monoclinic PtCu<sub>6</sub>O<sub>8</sub> [C2/m, No. 12] | r²SCAN | mean atomic volume: 12.1 Å³ per atom
SrGeO3 [P-1] | r²SCAN | mean atomic volume: 15.1 Å³ per atom [measured: volume 15.06 Å³/atom (diffraction)]
1T-titanium(IV) sulfide | r2SCAN+D4 | mean atomic volume: 19.5 Å³ per atom [measured: volume 18.96 Å³/atom (diffraction)]
orthorhombic SiH<sub>2</sub>S [Amm2, No. 38] | r2SCAN+rVV10 | mean atomic volume: 15.6 Å³ per atom